First-principles data

Calculations on Sc2ZnSi2 in P4/mbm with r2SCAN+rVV10 yield a density of electronic states g(E) within roughly 0.2 eV on either side of the Fermi level of 0.256 states/eV per atom.

With DFT (LDA), we obtain for cubic ordered Hf<sub>0.25</sub>Ti<sub>0.75</sub>N in Pm-3m, no. 221 a density of electronic states g(E) within roughly 0.2 eV on either side of the Fermi level of 0.435 states/eV per atom.

Calculations on dhcp Pd with MS2 (remark: doubtful) yield a density of electronic states g(E) within roughly 0.2 eV on either side of the Fermi level of 2.049 states/eV per atom.

With hybrid DFT (HSE06), we obtain for cubic ordered Ti<sub>0.5</sub>Hf<sub>0.5</sub>Zn<sub>2</sub> in F-43m, no. 216 a density of electronic states g(E) within roughly 0.2 eV on either side of the Fermi level of 0.279 states/eV per atom, a spin polarization near the Fermi level of -3.21 % and a maximum local spin moment of 1.640 Bohr magnetons.

Calculations on monoclinic AlAu in Cm, no. 8 with DFT (PBEsol) yield a density of electronic states g(E) within roughly 0.2 eV on either side of the Fermi level of 0.282 states/eV per atom, an isotropically averaged Drude plasma energy of 5.957 eV and an orientationally averaged ρλ figure of merit of 13.17 10⁻¹⁶ Ω m².

Calculations on rhombohedral CaIrGaZn in R3m, no. 160 with LDA (VWN) yield a density of electronic states g(E) within roughly 0.2 eV on either side of the Fermi level of 0.551 states/eV per atom and a mean Fermi velocity ⟨v<sub>F</sub>⟩ of 4.669 10⁵ m/s.

Calculations on hexagonal CaPtP in P6<sub>3</sub>/mmc, no. 194 with r2SCAN+SOC yield a density of electronic states g(E) within roughly 0.2 eV on either side of the Fermi level of 0.462 states/eV per atom.

Calculations on Heusler TiCo<sub>2</sub>Al in Fm-3m, no. 225 (uniaxial [110] strain of +2%) with DFT (LDA) yield a density of electronic states g(E) within roughly 0.2 eV on either side of the Fermi level of 0.755 states/eV per atom, a mean Fermi velocity ⟨v<sub>F</sub>⟩ of 2.481 10⁵ m/s, a spin polarization near the Fermi level of 22.76 % and a maximum local spin moment of 0.398 Bohr magnetons. Experiment gives unstrained TiCo2Al (Fm-3m) an ordered moment of 0.35 μB (for Co).